Q: What does r²SCAN give for CrMo2Nb in F-43m?
A: The avg. Bader charge (Nb) is 0.59 e, the avg. Bader charge (Mo) is -0.33 e and the avg. Bader charge (Cr) is 0.06 e.

Task: estimate the r²SCAN result for Ce4LiS5 in I4/m.
Answer: V/N 23.8 Å^3/atom

Task: estimate the r²SCAN result for Ir3Bi7O18 in Cm.
Answer: log-log slope of magnetic moment versus volume 1.00 and bulk modulus (K) 83.9 GPa

Task: estimate the r²SCAN result for PdTi3O in Pm-3m.
Answer: theoretical density 6.49 g/cm³

Q: What does r2SCAN+U give for Cr2CaBa2O6 in I4/mmm?
A: The magnetic moment is 0.00 μB per atom.

Task: estimate the r²SCAN result for Sn5Ir6B2 in P-62m.
Answer: R(450 nm) 44 %, R(550 nm) 46 %, R(633 nm) 47 % and R(650 nm) 48 %

Task: estimate the r²SCAN result for Ba2LaBiO6 in Fm-3m.
Answer: energy separation ΔE to the next valence band 0.00 eV

Q: What does r²SCAN give for RhNiTa2 in I4/mmm?
A: The real part of the dielectric function at 633 nm is -8.5 and the imaginary part of the relative permittivity at 633 nm is 30.

Q: What does r²SCAN give for the 121Sb Mössbauer spectrum of YRuSb2 in P4/nmm?
A: The mean isomer shift δ with respect to InSb is 0.14 mm/s.

Q: What does r²SCAN give for RhNbAs in Pnma?
A: The main component Vzz of the EFG tensor at As is 2.79 ×10²¹ V/m², the EFG asymmetry parameter η at the As site is 0.64, the As quadrupolar coupling magnitude is 21.0 MHz and the position of the highest-frequency peak in the arsenic NQR spectrum is 11.2 MHz.

Q: What does r2SCAN+rVV10 give for YCuSnTeSe2 in Cmcm?
A: The energy separation ΔE to the next valence band is 0.35 eV.

Task: estimate the r²SCAN result for high-pressure Ama2 lithium tetrahydridoborate.
Answer: modulus of rigidity 9.5 GPa, modulus of elasticity 24.3 GPa, Poisson's ratio σ 0.28, theoretical density 0.72 g/cm³, bulk modulus (K) 17.9 GPa and universal elastic anisotropy index 3.7
In experiments on LiBH4 (Pnma), the density is 660 kg/m³ (298 K) and the bulk modulus is 14.5 GPa.